First-principles data

Nb3CN2 (Cm, No. 8) by DFT (PBEsol) -> calculated bandgap 0.00 eV
Ge6S2Se3Te (C2/m, No. 12) by optB88-vdW -> calculated bandgap 0.00 eV
SnIn2MgO6 (R3, No. 146), uniaxially strained by +1% along [1-100], zero transverse strain by DFT (r2SCAN) -> calculated bandgap 2.43 eV
AlGa4InSb6 (P3m1, No. 156) by TASK -> calculated bandgap 0.53 eV
Sr3Mg3As4P2 (P-62m, No. 189) by DFT (PBEsol) -> calculated bandgap 0.00 eV
Cd3MgS3Se (P3m1, No. 156), pressure: 4 GPa by hybrid DFT (HSE06) -> calculated bandgap 2.13 eV
LiNaCsAs (R3m, No. 160) by B3PW91 -> calculated bandgap 0.99 eV
SnTiO4 (I4_1/amd, No. 141), with the lattice vectors of HfSnO4 by DFT (PBEsol) (remark: doubtful: two programs disagree under PBEsol) -> calculated bandgap 2.21 eV
Ga2ZnCa (Cmcm, No. 63) by r2SCAN+rVV10 -> calculated bandgap 0.00 eV
NbWTa2 (F-43m, No. 216) by DFT (PBEsol) -> calculated bandgap 0.00 eV
Si2Ge3C (Cm, No. 8) by HSE12s -> calculated bandgap 0.00 eV
ZnAs (Pbca), -2.4% uniaxial strain along [010], other dimensions held by hybrid DFT (HSE06) -> calculated bandgap 0.95 eV [measured: unstrained ZnAs (Pbca): band gap 0.9 eV (diffuse reflectance)]
Au6Nb2Ta (R-3m, No. 166) by hybrid DFT (HSE06) -> calculated bandgap 0.00 eV
HfIn3N4 (Pm-3m), -0.8% biaxial strain in the (110) plane by rVV10 -> calculated bandgap 0.00 eV
Al4InN2As3 (R3m, No. 160), with the lattice vectors of InGa4N2As3 by TASK -> calculated bandgap 0.00 eV
AgNiTi4 (P4/mmm, No. 123), with the lattice vectors of Ti4NiCu by hybrid DFT (HSE06) -> calculated bandgap 0.00 eV